crystal, space group, system, experimental value, method, remark, calculated E_g^dir [eV]
potassium niobium oxide, No. 38, input structure: Amm2 (No. 38), -, revPBE, -, 3.101
ordered InAs0.5P0.5, No. 115, -2.4% biaxial strain parallel to (001), -, HSEsol+SOC, -, 0.745
Cd3Zn3STe5, P3m1, on the lattice of Hg3Zn3STe5, -, HSE06, -, 1.283
ordered Mg0.5Cd0.5Cl2, -, "two-dimensional (2D) nanosheet, uniaxial strain of -2% in the sheet plane, transverse to the shortest primitive vector", -, PBE+D3(BJ), -, 4.448
GeSi5N8, Pm, -3.6% biaxial strain in the (001) plane, -, HSE06@PBE, -, 5.673
GaBP2, No. 115, fixed InBP2 cell, -, PBEsol+D3(BJ), doubtful: the gap is so narrow that the bands may be crossed or inverted, 0.941
BaPbSn2O6, P4/mmm, +1.6% biaxial strain in the (001) plane, -, r²SCAN, -, 1.812
thortveitite-type zinc pyrovanadate, -, "biaxially strained by +3% in the (010) plane, cell otherwise fixed", -, PBE+U, -, 2.516
HfZr2TiO8, No. 38, pressure: 16 GPa, -, GGA-PBEsol, -, 2.880
CdZn3S2Se2, No. 156, -1.2% biaxial strain parallel to (0001), -, HSE06@PBE, -, 1.534
MgCdGaAl3O8, No. 160, -, -, PBE+D3(BJ), -, 3.197
In3GaSe3S, No. 156, +1.5% biaxial strain parallel to (0001), -, PBE+D3(BJ), -, 0.185
cubic BaZrO3, Pm-3m, -, "smallest direct gap 4.86 eV (cubic perovskite, UV-visible transmittance)", r²SCAN, -, 3.962
AgInClBr, Amm2, "-1.5% uniaxial strain along [100], other dimensions held", -, HSE06@PBE, -, 2.649
InAlPAs, Pmm2, -1.5% biaxial strain in the (001) plane, -, HSE06@PBE, -, 1.852
CaZn3O4, No. 160, -, -, GGA-PBEsol, -, 1.009
ordered SnS1.75Se0.25, No. 8, uniaxial strain ∥ [001]: +2%, -, PBE+D3(BJ), -, 1.155
ordered Sn0.75Ge0.25O, No. 8, -, -, LDA, -, 1.652
ScInSiGeO7, No. 1, -1.2% biaxial strain parallel to (001), -, r2SCAN+D3(BJ)-ATM, -, 4.079
potassium trisulfide, No. 36, -3% biaxial strain parallel to (001), -, GGA-PBEsol, -, 1.238
Hf3N4, I-43d, -, "Hf3N4 (cubic Th3P4 type, I-43d): band gap 1.8 eV (nearly direct; spectroscopy combined with theory, soft X-ray spectroscopy)", GGA-PBEsol, -, 1.849
RbLiTa2O6, No. 25, uniaxial strain ∥ [100]: +1%, -, optB88-vdW, -, 2.446
YSc2N3, No. 11, -, -, r2SCAN+SOC, -, 0.403
MgZnGe2O6, No. 146, fixed MgZnSn2O6 cell, -, mBJ, -, 3.582
sodium sulphide, No. 194, -, -, GW (G0W0 from PBE), -, 3.081
LiAuIn2Se4, No. 82, -, -, GGA-PBE, -, 0.390
monoclinic tungsten(VI) oxide, No. 14, uniaxial strain ∥ [100]: -1%, "unstrained WO3 (P21/c): smallest direct gap 3.5 eV (direct optical gap, photoelectrochemical)", GGA-PBE, "doubtful: the cells may differ in a second way, such as a distortion that only some of them made, so their differences needn't come from the stated change", 1.322
Cu3In2ScO6, No. 164, fixed Cu3In2AlO6 cell, -, HSEsol, -, 2.984
LaSc2AlN4, No. 10, -, -, r2SCAN0, -, 2.276
RbBa4Sb3O, No. 140, -, -, GGA-PBE, -, 1.057
SnGeO4, Cmmm, +0.75% biaxial strain in the (001) plane, -, HSE06@PBE, -, 2.674
hexagonal potassium antimonide, -, pressure: 4.5 GPa, "K3Sb (hexagonal, P63/mmc): band gap 1.1 eV (n-type photocathode)", HSE06, -, 1.445